First-principles data

Crystal; Space group; Functional; Result; expt.
double perovskite barium zinc tungstate; -; DFT-HSE06; "HSE06 I_IR of the most intense line 3769 km/mol per formula unit; HSE06 total integrated infrared absorption intensity per unit volume 79.42 km/mol per Å³; fraction of the total IR intensity in the strongest line (HSE06) 35 %; frequency of the highest optical mode at Γ calculated with the HSE06 hybrid functional, neglecting LO–TO splitting 837 cm⁻¹"; highest zone-centre phonon = 822 cm⁻¹ (powder, Raman)
BaHfV2O8; C2/m; DFT-r2SCAN; magnetic moment per atom 0.00 μ_B/atom; -